DFT results

DFT (r2SCAN) predicts that HgAgSI (P212121, #19) has an average volume per atom of 30.1 Å^3/atom. Experiment gives HgAgSI (Pmma) a volume of 29.06 Å³/atom (diffraction).